HSEsol run on CuF2 (Pbca), [100] axis strained uniaxially by -1% finished: net moment = 0.00 μB per atom
PBEsol run on hcp Co (P63/mmc), ε_biax = +3.6% in the (0001) plane finished: net moment = 1.60 μB per atom [lab value: unstrained Co (P63/mmc): saturation moment per atom 1.73 μB (bulk value)]
LDA run on NbFeCoSi (F-43m) finished: net moment = 0.49 μB per atom
WC run on NiPt (R-3m) finished: net moment = 0.46 μB per atom [lab value: Ni0.5Pt0.5 (alloy, Fm-3m): saturation moment per atom 0.22 μB (average moment per atom)]
PBE run on Li4Mn4PAs3 (Amm2) finished: net moment = 0.53 μB per atom
PBE+D3(BJ) run on WReSSe3 (P3m1) finished: net moment = 0.08 μB per atom
PBE+U run on RbYCrO4 (P4/nmm) finished: net moment = 0.00 μB per atom
r2SCAN run on CrWSb2 (P-3m1) finished: net moment = 1.09 μB per atom
r2SCAN run on Mn2PBr (Cm), +2% uniaxial strain along [100] finished: net moment = 0.00 μB per atom
PBE run on Li4Nb3Mn3Te2O16 (Cm), -2.4% uniaxial strain along [010] (remark: not the ground state) finished: net moment = 0.52 μB per atom
r2SCAN run on WTi3O8 (Cmmm) finished: net moment = 0.16 μB per atom
r2SCAN run on Ca3FeO4F (I4/mcm) finished: net moment = 0.00 μB per atom
PBE run on L12 Pd3Fe (remark: doubtful) finished: net moment = 1.07 μB per atom [lab value: saturation moment per atom 1.1 μB (Cu3Au type, atomically ordered, low temperature)]
LDA run on TiPSe3 (R-3) finished: net moment = 0.00 μB per atom
PBEsol run on CrNbS2O10 (P4) finished: net moment = 0.19 μB per atom
LDA+U run on Mn2ZrTiO6 (R3), [1-100] axis strained uniaxially by +1.5% finished: net moment = 0.00 μB per atom
r2SCAN run on Mn2Fe2CoNi3 (P4mm) finished: net moment = 2.01 μB per atom
PBE run on CuCoPtNi (Pmmm) finished: net moment = 0.67 μB per atom
PBE run on Fe2TiO5 (Cmc21), [100] axis strained uniaxially by -3% finished: net moment = 0.00 μB per atom
PBEsol run on Mn2NiSi (F-43m), using the Mn2RuSi cell parameters finished: net moment = 0.94 μB per atom
PBE+D2 run on Heusler MnNi2Sb (Fm-3m) finished: net moment = 0.95 μB per atom [lab value: saturation moment per atom 0.8175 μB (low-temperature magnetization)]
rSCAN run on beta-CrPO4 (Cmcm), ε_biax = +3% in the (001) plane (remark: not the ground state) finished: net moment = 0.50 μB per atom
LDA run on Mn6AlSnC2 (P4/mmm) finished: net moment = 0.66 μB per atom
HSEsol run on MnCr2O4 (I41md) finished: net moment = 0.00 μB per atom [lab value: MnCr2O4 (spinel, Fd-3m): saturation moment per atom 0.166 μB (0 K)]
PBEsol run on Ni3Fe (R-3m), -3.6% uniaxial strain along [0001], other dimensions held finished: net moment = 1.07 μB per atom [lab value: unstrained Fe0.25Ni0.75 (Pm-3m): saturation moment per atom 1.22 μB (single crystal, 300 K, atomically ordered, volume magnetization)]
r2SCAN run on Ca3CoO4F (I4/mcm) finished: net moment = 0.00 μB per atom
PBE+U run on Cr2TeO6 (P42/mnm) finished: net moment = 0.00 μB per atom
PBEsol run on TiNbO4 (I-4m2) finished: net moment = 0.09 μB per atom
PBEsol run on Ca2TiRuO6 (P4/mmm) (remark: doubtful) finished: net moment = 0.07 μB per atom
r2SCAN run on Rb2Mn2FeO4 (C2/c) finished: net moment = 0.00 μB per atom
PBE+U run on Ni4OF6 (P63mc) finished: net moment = 0.00 μB per atom
PBE run on TiTa8AlC6 (P-6m2), [11-20] axis strained uniaxially by -2% (remark: doubtful: the cells may differ in a second way, such as a distortion that only some of them made, so their differences needn't come from the stated change) finished: net moment = 0.04 μB per atom